Computed values

formula	space group	system	theory	remark	result	observed
tetragonal V5Cr	#123	on the lattice of Ta5Cr	r2SCAN+rVV10	doubtful	calculated band gap E_g 0.0 eV	-
ilmenite-type lithium niobate	#148	-	DFT (PBEsol)	-	ΔH_f -2.7 eV/atom	LiNbO3 (rhombohedral, R3c): formation enthalpy -1342 kJ/mol (powder, 298 K, oxide melt solution calorimetry with thermochemical cycle)
cubic NaAg3ZrSe4	#215	+2% biaxial strain in the (111) plane	TASK	-	calculated band gap E_g 2.5 eV	-
tetragonal Co2AuIn	#123	-	DFT-LDA	-	calculated band gap E_g 0.0 eV	-